DFT results

1. GaScCuTe₄ (space group P222): DFT-HSE06 calculated band gap 0.00 eV
2. Zn₄CdSe₃Te₂ (space group Cm): DFT (LDA) calculated minimum direct band gap 0.522 eV
3. SnPt4S7Se3 (space group P3m1), at 6 GPa: rev-vdW-DF2 V/N 17.9 Å³ per atom
4. Mo₁₁Co (space group Immm): EAM (force field) compression modulus 235 GPa
5. Al₅InAs₄P₂ (space group P3m1), at 4 GPa: DFT-HSE06 calculated band gap 2.25 eV
6. KFr₃Br₄ (space group Cmmm): DFT-PBEsol (remark: without LO-TO splitting) top zone-centre optical mode 93 cm^-1
7. IrFe₂ (space group C2/m): optB88-vdW magnetic moment per atom 1.54 μB per atom
8. kesterite Cu2ZnSnSe4 (space group I-4), -3% uniaxial strain along [100]: DFT-r2SCAN lattice constant c 11.52 angstrom, ρ_calc 5.670 g/cm3, nearest-neighbor distance averaged over all atoms 2.435 angstrom, shortest Zn–X distance (X in the first shell) 2.458 angstrom, largest Zn–ligand distance in the first coordination shell 2.460 angstrom, average strain perpendicular to the loading direction 1.177 %; vs lab value: Cu2ZnSnSe4 (tetragonal, I-4): density = 5.657 g/cm³ (single crystal, grown by chemical transport, X-ray density); unstrained Cu2ZnSnSe4 (I-4): a = 5.694, c = 11.353 Å (300 K, powder XRD)
9. Cu₇Cr (space group Fm3̄m): vdW-DF2 magnetic moment per atom 0.51 μB per atom
10. HfVSn2S8 (space group P3m1): mBEEF magnetic moment per atom 0.08 μB per atom
11. Au₂GeSe₃ (space group Cmc2₁), -1.5% biaxial strain in the (100) plane: r2SCAN+D3(BJ) hole effective mass (harmonic mean over directions) 0.750 m_e, E_strain 1.589 meV per atom, mean in-plane stress σ∥ (positive = tensile) -0.653 GPa
12. InSbF₆ (space group C2/m): DFT-PBEsol formation energy -2.39 eV atom⁻¹
13. MgFe₂MnN (space group P4/mmm): sX-LDA maximum spin magnetic moment on a single atom 3.933 μ_B
14. RhCaO (space group P4₂/mmc), on the lattice of CaRhN: PBEsol+DMFT max. long-lived d moment (PM state) 0.282 μ_B, largest instantaneous d-electron local moment 1.199 μ_B, ratio of the quasiparticle effective mass to the band mass 1.356
15. Al₅Ni₂Co₂Pt (space group R3m): DFT-HSE06 (remark: doubtful) spin polarization P close to the Fermi level 35.96 %, maximum spin magnetic moment on a single atom 1.572 μ_B
16. MgAuY₂ (space group Fm3̄m): DFT-HSE06 calculated band gap 0.00 eV
17. stannite-type CdCu₂GeTe₄: DFT-r2SCAN calculated minimum direct band gap 0.158 eV
18. YHCl₂ (space group P6₃/mmc), +0.5% uniaxial strain along [1-100]: HSE06+D3(BJ) V/N 18.9 Å³ per atom
19. W2B (space group I4/mcm): DFT (LDA) DOS within ~0.2 eV of EF 0.592 states/eV per atom
20. Ag₂Cs₃I (space group P4/mmm), -3% uniaxial strain along [100]: DFT-HSE06 V/N 48.0 Å³ per atom
21. silver tantalate (space group C2/m), at 3 GPa: DFT-r2SCAN V/N 12.9 Å³ per atom; vs lab value: AgTaO3 (R3c) at ambient pressure: volume = 12.10 Å³/atom (diffraction)
22. UAsSe (space group P4/nmm): DFT-r2SCAN compression modulus 81 GPa; vs lab value: bulk modulus = 99 GPa
23. Al₃PtFe₂ (space group P4/mmm), -1% uniaxial strain along [100]: DFT-r2SCAN lattice constant c 8.693 angstrom, ρ_calc 8.691 g/cm3, nearest-neighbor distance averaged over all atoms 2.480 angstrom, shortest Al–X distance (X in the first shell) 2.434 angstrom, largest Al–ligand distance in the first coordination shell 2.956 angstrom
24. NiNb₂ (space group Fmmm): RPA@r2SCAN formation energy -0.08 eV atom⁻¹
25. Mn₂PbCl₆ (space group P3̄1m): DFT-PBEsol unit-cell parameter a 6.447 angstrom, lattice constant c 6.178 angstrom, ρ_calc 3.956 g/cm3, nearest-neighbor distance averaged over all atoms 2.537 angstrom, shortest Mn–X distance (X in the first shell) 2.494 angstrom, largest Mn–ligand distance in the first coordination shell 2.494 angstrom
26. Ge₅SnS₅Te (space group P3m1): BEEF-vdW V/N 26.2 Å³ per atom
27. AgCuAuSn (space group Pmmm): PET-OMat-S (machine-learned potential) V/N 17.9 Å³ per atom
28. MgBa₅ (space group P6̄2m): DFT-r2SCAN ρ_calc 3.592 g/cm3, nearest-neighbor distance averaged over all atoms 4.114 angstrom, unit-cell parameter a 7.462 angstrom, lattice constant c 6.815 angstrom, shortest interatomic distance involving Mg 4.118 angstrom
29. orthorhombic caesium lead bromide: DFT (LDA) V/N 34.2 Å³ per atom; vs lab value: volume = 39.66 Å³/atom (293 K, diffraction)
30. CuLaSb₂O₇Cl (space group P4/mmm), at 6 GPa: SevenNet-l3i5 (machine-learned potential) V/N 14.5 Å³ per atom
31. Mo₃NbSe₇Te (space group P3m1): PBEsol+DMFT calculated band gap 0.00 eV
32. NbTaLi₂O₆ (space group R3): PBEsol+DMFT calculated band gap 4.82 eV